Computed values

Mg₄SeTe₃ in Cm (-1.5% biaxial strain in the (001) plane) was studied in PBE, where its atomic volume equals 31.9 Å3/atom.

GeSn₃S₅Se₃ in Pm (+0.8% biaxial strain in the (001) plane) was studied in PET-MAD-S 1.6+D3(BJ) (machine-learned potential), where its atomic volume equals 23.4 Å3/atom.

Within CHGNet 0.3.0 (machine-learned potential), LaBiTi₂O₆ in R32 (at 7.5 GPa) is found to have an atomic volume of 11.9 Å3/atom.

Cu in I4/mmm (at 9 GPa) was studied in GFN1-xTB (tight binding), where its atomic volume equals 12.8 Å3/atom. Experiment gives Cu (Fm-3m) at ambient pressure a volume of 11.81 Å³/atom (diffraction).

Within LDA, Fe3CoMnNi in P4mm is found to have an atomic volume of 9.9 Å3/atom.

Within PBE, C15 ScNi₂ (+1% biaxial strain in the (001) plane) is found to have an atomic volume of 13.9 Å3/atom. In the lab, unstrained ScNi2 (Fd-3m) shows a volume of 13.84 Å³/atom (diffraction).

Within TPSS, PbCrO₃ in Pm3̄m (remark: not the ground state) is found to have an atomic volume of 11.4 Å3/atom.

Within EAM (force field), dhcp Al in P63/mmc is found to have an atomic volume of 16.6 Å3/atom. As measured, Al (Fm-3m) has a volume of 16.60 Å³/atom (diffraction).

ZnTe₂O₅ in Pbcn was studied in MACE-MPA-0 (machine-learned potential), where its atomic volume equals 15.3 Å3/atom.

Within PET-OMat-S (machine-learned potential), ZnSnO3 in C2/m is found to have an atomic volume of 12.8 Å3/atom.

VWGe₂Si₂ in P4/mmm (+1% biaxial strain in the (001) plane) was studied in PBEsol, where its atomic volume equals 13.9 Å3/atom.

Within PBEsol, cubic LaAlO3 in Pm-3m (+1.5% uniaxial strain along [111]) is found to have an atomic volume of 10.8 Å3/atom. Measurements on unstrained LaAlO3 (Pm-3m) find a volume of 11.11 Å³/atom (diffraction).